Calculated properties

lithium nitride (P6/mmm) | HSE06@PBE | computed smallest direct gap: 2.303 eV
GeBi2Te4 (R-3m), two-dimensional structure, 2 layers | HSE03 | computed smallest direct gap: 0.866 eV [measured: bulk GeBi2Te4 (R-3m): band gap 0.2 eV (0 K)]
KO3Cl (Pnma), (100) slab, 20.7 Å film | DFT (PBEsol) | computed smallest direct gap: 5.350 eV [measured: bulk KO3Cl (P21/m): band gap 8.0 eV (reflection and photoemission yield spectra)]
FeMg2SrH8 (P-3m1), (10-10) slab, 3.9 Å film | hybrid DFT (HSE06) (remark: doubtful) | computed smallest direct gap: 3.902 eV